Calculated properties

We ran r²SCAN+D3(BJ) on TiV3In2Si2 (space group P3m1) and found that its N(E) within ~0.2 eV of E$_{F}$ is 0.472 states/eV per atom, its spin polarization near the Fermi level is -2.42 % and its largest single-site spin moment (m$_{max}$) is 0.771 μB.
When Ti2HfMoC4 (space group C2/m) (+1.5% biaxial strain in the (001) plane, other dimensions held) is calculated with r²SCAN+D3(BJ)-ATM+SOC, the N(E) within ~0.2 eV of E$_{F}$ is 0.329 states/eV per atom.
When the Co-Ag compound Co$_{4}$Ag (space group R-3m, rhombohedral) (keeping the Co$_{4}$Cu lattice) is calculated with r2SCAN meta-GGA, the N(E) within ~0.2 eV of E$_{F}$ is 0.637 states/eV per atom, the spin polarization near the Fermi level is -62.11 % and the largest single-site spin moment (m$_{max}$) is 1.887 μB.
We ran r²SCAN+rVV10+SOC on ZrTaSe2Te2 (space group P-3m1) (at 1 GPa) and found that its N(E) within ~0.2 eV of E$_{F}$ is 0.463 states/eV per atom.
We ran PBEsol+SOC on Mn$_{2}$Ge (manganese germanide) (space group P6$_{3}$/mmc, hexagonal) and found that its N(E) within ~0.2 eV of E$_{F}$ is 0.947 states/eV per atom, its largest single-site spin moment (m$_{max}$) is 2.204 μB and its maximum magnitude of the site-projected orbital moment is 0.044 μB.
We ran vdW-DF on the La-Ni-Pt-Sn compound LaNiPtSn$_{2}$ (space group P4/nmm, tetragonal) and found that its N(E) within ~0.2 eV of E$_{F}$ is 0.583 states/eV per atom.
We ran HSE03 on the Au-Ag-Sn compound Au$_{2}$Ag$_{2}$Sn$_{3}$ (space group Amm2, orthorhombic) (keeping the Ni$_{2}$Ag$_{2}$Sn$_{3}$ lattice) and found that its N(E) within ~0.2 eV of E$_{F}$ is 0.284 states/eV per atom.
When V2Co3Pt (space group C2) is calculated with r2SCAN meta-GGA (remark: doubtful), the N(E) within ~0.2 eV of E$_{F}$ is 0.935 states/eV per atom, the spin polarization near the Fermi level is -39.82 % and the largest single-site spin moment (m$_{max}$) is 1.682 μB.
When the Sr-Mg-Ag-In compound SrMgAg$_{2}$In$_{2}$ (space group P-3m1, trigonal) ((0001) biaxial strain, ε = -0.5%) is calculated with GGA-PBEsol, the N(E) within ~0.2 eV of E$_{F}$ is 0.425 states/eV per atom and the average of the two in-plane principal stresses (tension taken as positive) is -0.714 GPa.
When Lu2 O2 Sb1 (space group I4/mmm, tetragonal) is calculated with GGA-PBEsol, the N(E) within ~0.2 eV of E$_{F}$ is 0.121 states/eV per atom, the arithmetic mean of the Voigt and Reuss shear moduli is 38.99 GPa, the Hill-averaged Young's modulus is 101.2 GPa, the c$_{11}$ is 156.2 GPa, the c$_{12}$ is 82.07 GPa and the c$_{13}$ is 37.91 GPa.
We ran r2SCAN meta-GGA on Mn$_{3}$B$_{4}$ (manganese boride) (space group Immm, orthorhombic) ((010) biaxial strain, ε = -1%) and found that its N(E) within ~0.2 eV of E$_{F}$ is 0.330 states/eV per atom, its spin polarization near the Fermi level is 0.85 % and its largest single-site spin moment (m$_{max}$) is 2.304 μB. In the lab, unstrained Mn3B4 (Immm) shows an ordered moment of 2.92 μB (for Mn, the larger of two Mn sites' saturated moments, by neutron diffraction).
We ran rev-vdW-DF2 on 1T-TaS$_{2}$ (space group P-3m1, trigonal) (-1% uniaxial deformation along [11-20]) and found that its N(E) within ~0.2 eV of E$_{F}$ is 0.479 states/eV per atom, its mean Fermi speed is 5.457 10⁵ m/s, its E$_{strained}$ − E$_{unstrained}$ is 1.022 meV per atom and its uniaxial stress σ (positive in tension) is -1.686 GPa.
We ran r2SCAN meta-GGA on Al2 Se1 Te1 Zr2 (space group P4mm, tetragonal) ((110) biaxial strain, ε = +1%) and found that its N(E) within ~0.2 eV of E$_{F}$ is 0.625 states/eV per atom, its E$_{strained}$ − E$_{unstrained}$ is 1.366 meV per atom and its average of the two in-plane principal stresses (tension taken as positive) is 0.842 GPa.
We ran DFT-LDA on Hg1 P1 Sb1 (space group R3m, rhombohedral) (keeping the HgAsP lattice) (remark: doubtful: it relaxed to a cell whose proportions differ from the given one's by over 8%) and found that its N(E) within ~0.2 eV of E$_{F}$ is 0.333 states/eV per atom and its mean Fermi speed is 7.111 10⁵ m/s.
We ran HISS on the V-Sn-Pb compound V$_{6}$SnPb (space group Pm-3, cubic) (remark: doubtful: the cells may be in different spin or electronic states, so their differences needn't come from the stated change) and found that its N(E) within ~0.2 eV of E$_{F}$ is 0.589 states/eV per atom.
When the Mo-Co-Ag compound Mo$_{3}$Co$_{3}$Ag$_{2}$ (space group Pmm2, orthorhombic) is calculated with GGA-PBEsol, the N(E) within ~0.2 eV of E$_{F}$ is 1.081 states/eV per atom, the spin polarization near the Fermi level is -21.76 % and the largest single-site spin moment (m$_{max}$) is 1.456 μB.
We ran HSE06 hybrid DFT on the Cr-Mn-Co compound CrMn$_{2}$Co (space group Fm-3m, cubic) (remark: doubtful: the cells may be in different spin or electronic states, so their differences needn't come from the stated change) and found that its N(E) within ~0.2 eV of E$_{F}$ is 0.161 states/eV per atom, its spin polarization near the Fermi level is 99.68 % and its largest single-site spin moment (m$_{max}$) is 3.797 μB.
When PbSnZn2S4 (space group R3m) is calculated with DFT-LDA, the N(E) within ~0.2 eV of E$_{F}$ is 0.074 states/eV per atom.
When TiCoSi (titanium cobalt silicide) (space group P-62m, hexagonal) ((10-10) biaxial strain, ε = -3%) is calculated with TM, the N(E) within ~0.2 eV of E$_{F}$ is 0.747 states/eV per atom.
We ran r²SCAN+rVV10 on Hf5Bi4 (space group I4/m) (-1.6% biaxial strain in the (001) plane) and found that its N(E) within ~0.2 eV of E$_{F}$ is 1.079 states/eV per atom.
We ran HSE06 hybrid DFT on the Sc-Co-Al-Ga compound ScCoAlGa (space group Cmc2$_{1}$, orthorhombic) and found that its N(E) within ~0.2 eV of E$_{F}$ is 0.492 states/eV per atom.
When the Ti-Co-Al compound TiCo$_{4}$Al$_{3}$ (space group P4/mmm, tetragonal) ((110) biaxial strain, ε = +1.2%) is calculated with r2SCAN meta-GGA, the N(E) within ~0.2 eV of E$_{F}$ is 0.577 states/eV per atom, the E$_{strained}$ − E$_{unstrained}$ is 3.555 meV per atom and the average of the two in-plane principal stresses (tension taken as positive) is 4.369 GPa.
We ran vdW-DF on the Li-Zr-Pd-In compound LiZrPdIn (space group P4/nmm, tetragonal) (keeping the LiZrNiIn lattice) and found that its N(E) within ~0.2 eV of E$_{F}$ is 0.569 states/eV per atom.
When the Ir-Cu-Al compound IrCuAl$_{2}$ (space group Cmme, orthorhombic) (-0.8% uniaxial deformation along [010]) is calculated with GGA-PBEsol, the N(E) within ~0.2 eV of E$_{F}$ is 0.084 states/eV per atom, the E$_{strained}$ − E$_{unstrained}$ is 0.800 meV per atom and the uniaxial stress σ (positive in tension) is -2.445 GPa.
When TaFeAgO$_{6}$ (tantalum iron silver oxide) (space group P312, trigonal) (keeping the TaRuAgO$_{6}$ lattice) is calculated with r2SCAN meta-GGA, the N(E) within ~0.2 eV of E$_{F}$ is 0.362 states/eV per atom, the spin polarization near the Fermi level is 35.08 % and the largest single-site spin moment (m$_{max}$) is 2.649 μB.
We ran GGA-PBEsol on the Fe-Pt-Pd compound Fe$_{2}$Pt$_{3}$Pd$_{2}$ (space group C2/m, monoclinic) and found that its N(E) within ~0.2 eV of E$_{F}$ is 1.016 states/eV per atom, its spin polarization near the Fermi level is -26.93 % and its largest single-site spin moment (m$_{max}$) is 3.037 μB.
We ran PBEsol+SOC on CrMoN$_{2}$ (chromium molybdenum nitride) (space group P4/mmm, tetragonal) and found that its N(E) within ~0.2 eV of E$_{F}$ is 0.743 states/eV per atom, its largest single-site spin moment (m$_{max}$) is 2.270 μB and its maximum magnitude of the site-projected orbital moment is 0.036 μB.
We ran v2-sregTM on B1 CdO and found that its N(E) within ~0.2 eV of E$_{F}$ is 0.208 states/eV per atom and its mean Fermi speed is 2.156 10⁵ m/s.
We ran GGA-PBEsol on As1 Sc2 Te1 (space group R-3m, rhombohedral) and found that its N(E) within ~0.2 eV of E$_{F}$ is 0.455 states/eV per atom and its mean Fermi speed is 4.791 10⁵ m/s.
When the Mn-Co compound Mn$_{5}$Co (space group P-62m, hexagonal) is calculated with GGA-PBEsol, the N(E) within ~0.2 eV of E$_{F}$ is 1.225 states/eV per atom, the arithmetic mean of the Voigt and Reuss shear moduli is 153.2 GPa, the Hill-averaged Young's modulus is 395.0 GPa, the c$_{11}$ is 508.6 GPa, the c$_{12}$ is 245.8 GPa and the c$_{13}$ is 176.8 GPa.
When gamma-MoC (under +1.8% shear between [0001] and [11-20]) is calculated with r²SCAN+rVV10, the N(E) within ~0.2 eV of E$_{F}$ is 0.197 states/eV per atom, the mean Fermi speed is 5.815 10⁵ m/s, the E$_{strained}$ − E$_{unstrained}$ is 2.814 meV per atom and the σ$_{shear}$ is 4.856 GPa.
When InScSe$_{2}$ (indium scandium selenide) (space group P4/mmm, tetragonal) is calculated with GGA-PBEsol, the N(E) within ~0.2 eV of E$_{F}$ is 0.671 states/eV per atom, the mean Fermi speed is 5.099 10⁵ m/s, the arithmetic mean of the Voigt and Reuss shear moduli is 21.60 GPa, the Hill-averaged Young's modulus is 58.25 GPa, the c$_{11}$ is 95.52 GPa and the c$_{12}$ is 64.40 GPa.